First-principles data

crystal  space group  case  method  remark  result  observed
STe2Zn3  I-4m2  (100) slab, thickness t = 4.2 Å  PBE  -  average nearest-neighbor distance ⟨dNN⟩ 2.437 Å; film thickness (nucleus to nucleus) 3.701 Å; closest atom–atom distance 2.256 Å  -
GaP  -  -  PBEsol  -  volume per atom 20 Å³/atom  volume = 20.24 Å³/atom (diffraction)
cotunnite-type BaH2  -  (001) slab, thickness t = 11.6 Å  r²SCAN  doubtful: it includes the strain energy of another functional's geometry  surface formation energy 0.5 J/m^2  -
MnP-type TeZr  Pnma  (100) slab, thickness t = 7.4 Å  PET-MAD-S 1.6 (machine-learned potential)  -  surface formation energy 1.1 J/m^2  -
AsGa3Sb2  I-4m2  neutral F interstitial (F_i), supercell of 30 atoms  r²SCAN  -  largest displacement of a host atom 0.272 Å  -
1T-TaS2  P-3m1  sheet, 3 layers  PBE  -  workfunction 5.1 eV  TaS2 (P-3m1): work function = 5.2 eV
BiLaO3  R3c  Sn incorporated on the Bi sublattice (SnBi), 1 in every 6 substituted  PET-OMat-S (machine-learned potential)  -  ΔE_sub 0.1 eV  -
HgSe  P3_221  (10-10) slab, thickness t = 8.7 Å  PBE  -  surface formation energy 0.4 J/m^2  -
CdO6Sn2Zn  R3  -  PBEsol  -  ΔEf -1.4 eV per atom  -
IrO2  Cmmm  ε_biaxial = +1%, strain plane (110)  r²SCAN  -  density of states within about 0.4 eV of the Fermi energy 0.471 states/eV per atom  -
B1 HfN  -  neutral Hf vacancy (VHf), nitrogen-rich, 32 atoms/cell  PBE  -  defect formation enthalpy ΔHf -1.7 eV  -
CuNi  C2/m  (001) slab, thickness t = 16.8 Å  r2SCAN+rVV10  doubtful  density of states within about 0.2 eV of the Fermi energy 1.074 states/eV per atom  -
PtSSn  P2_13  -  PBEsol  -  volume per atom 19 Å³/atom  -
CoCuNiPd  Pmm2  -  EAM (force field)  -  GH 47.39 GPa; modulus of elasticity (Hill average) 128.1 GPa; maximum zone-centre vibrational frequency of the computational cell 276.8 cm⁻¹; energy relative to the composition-weighted average of CoNiCu2 and CoNiPd2 in their Pmm2 forms 0.501 meV/atom; Poisson's ratio (Voigt–Reuss–Hill average) 0.352; longitudinal wave velocity of the polycrystalline aggregate 4.633 km/s  -
GeSi14Sn  Amm2  -  GFN1-xTB (tight binding)  -  incompressibility 82 GPa  -
Cu3S2Se2Ta  Cmm2  -  GW (G0W0 from PBE)  -  theoretical bandgap energy 2.5 eV  -
CuO2Sn  P4mm  atomically thin sheet, 2 layers thick  PBE+D3(BJ)  doubtful  density of states within about 0.2 eV of the Fermi energy 0.287 states/eV per atom  -
Al3As2In3Sb4  P3m1  neutral Al vacancy (VAl) (site 2 of 3), supercell size: 48 atoms, reference: pure elements  PET-OMat-S+D3(BJ) (machine-learned potential)  -  defect formation enthalpy ΔHf 2.4 eV  -
MoNbSe4  P-6m2  neutral Se vacancy (VSe) (next to 3 Mo), supercell size: 24 atoms, reference: pure elements  r2SCAN+D3(BJ)  -  defect formation enthalpy ΔHf 3.5 eV  -
Al2MgSi2  P-3m1  (11-20) slab, thickness t = 4.1 Å  PET-OMat-S (machine-learned potential)  -  surface formation energy 0.8 J/m^2  -
IIn  Cmcm  atomically thin sheet, 3 layers thick  PBE0@PBE  -  VBM depth below vacuum 5.3 eV  -
Co3Ni2Si10  C2/m  -  LDA  -  density of states within about 0.4 eV of the Fermi energy 0.215 states/eV per atom  -
Nb3Ru4Ta  Cmmm  -  PET-MAD-S 1.6 (machine-learned potential)  -  GH 65.20 GPa; modulus of elasticity (Hill average) 176.9 GPa  -
Co7Ge6Sc4  Im-3m  neutral Sc vacancy (VSc), supercell size: 34 atoms, reference: pure elements  LDA  -  defect formation enthalpy ΔHf 4.3 eV  -
Al2Se3  Cc  (010) slab, thickness t = 13.4 Å  SCAN  -  VBM depth below vacuum 6.3 eV  -
BCSc  P6_3/mmc  (11-20) slab, thickness t = 5.8 Å  LDA  -  workfunction 3.7 eV  -
C5NbTa2Ti2  R3m  P incorporated on the C sublattice (PC) (site 3 of 5), doped with 20% phosphorus  r²SCAN  -  density of states within about 0.4 eV of the Fermi energy 0.400 states/eV per atom  -
Al2Ru  I4/mmm  neutral Ru-on-Al antisite defect (RuAl), aluminum-rich, 27 atoms/cell  PBE  -  defect formation enthalpy ΔHf 3.7 eV  -
NaPb3  Pm-3m  (111) slab, thickness t = 14.0 Å  PBEsol  -  density of states within about 0.2 eV of the Fermi energy 0.416 states/eV per atom  -
1T-CrTe2  -  atomically thin sheet, 2 layers thick  PW91  -  workfunction 5.1 eV  -
SnSi4CGe4  Imm2  (100) surface, 5.7 Å film  LDA  -  density of states within about 0.2 eV of the Fermi energy 0.321 states/eV per atom  -
OZn  -  (100)-oriented slab, ~11 Å thick, outermost Zn replaced by Cd  HSEsol  -  conduction band minimum below the vacuum level 4.4 eV  -